First-principles data

GaK3F6 [R-3, No. 148] by r2SCAN → volume per atom 16.2 Å3/atom; vs experiment: GaK3F6 (Fm-3m): volume = 16.26 Å³/atom (diffraction)
In3Ni2Sr [Cmcm, No. 63] by r2SCAN → volume per atom 21.2 Å3/atom
HfZn2 [P63/mmc] by r2SCAN → volume per atom 16.6 Å3/atom; vs experiment: HfZn2 (Fd-3m): volume = 16.34 Å³/atom (diffraction)
CrMo2Te6 [C2/m] by r2SCAN+rVV10 → volume per atom 25.6 Å3/atom
MgCuLiF6 [P4_2nm, No. 102] by r2SCAN → volume per atom 10.4 Å3/atom
KInVCl6 [P-31c] by r2SCAN+U+rVV10 → volume per atom 27.4 Å3/atom
IrRh5La8 [I-4, No. 82] by r2SCAN → volume per atom 26.0 Å3/atom
ScBi2O4I [P4/mmm, No. 123] by r2SCAN → volume per atom 17.5 Å3/atom
HgNa6F12 [R-3, No. 148] by r2SCAN → volume per atom 13.9 Å3/atom
Ni2NdSi2 [I4/mmm, No. 139] by r2SCAN → volume per atom 15.6 Å3/atom; vs experiment: volume = 15.58 Å³/atom (diffraction)
Sn2Ba8Ge [C2/m, No. 12] by r2SCAN → volume per atom 45.5 Å3/atom
PdNiLaSbAs [P4/nmm, No. 129] by r2SCAN → volume per atom 19.9 Å3/atom
BiY3Na4O8 [R-3m, No. 166] by r2SCAN → volume per atom 14.1 Å3/atom
C11H14N2O4 [P21] by r2SCAN+rVV10 → volume per atom 8.6 Å3/atom
Hf2CrS4 [C2/m, No. 12] by r2SCAN → volume per atom 19.1 Å3/atom
CoCl2 [I-43m] by r2SCAN+U+rVV10 → volume per atom 32.0 Å3/atom; vs experiment: CoCl2 (R-3m): volume = 21.09 Å³/atom (diffraction)